1. Rb2YTe2F in Cmmm: GGA-PBE (remark: doubtful) electron effective mass m* 0.33 m_e
2. tetragonal PbTiO3 in P4mm, +2% biaxial strain in the (001) plane: GGA-PBEsol (remark: doubtful) lowest zone-centre optic mode frequency (negative when imaginary) 25.09 cm-1
3. B2 MgAg in Pm3̄m, at p = 16 GPa: GGA-PBEsol mean density of states in a window of roughly ±0.2 eV centred on EF 0.257 states/eV per atom, mean magnitude of the group velocity on the Fermi surface 13.21 10⁵ m/s, Tm 1837 K; vs lab value: MgAg (Pm-3m) at ambient pressure: melting point = 1093 K
4. Cd5SSe4 in R3m, +1% biaxial strain in the (001) plane: rSCAN electron effective mass m* 0.10 m_e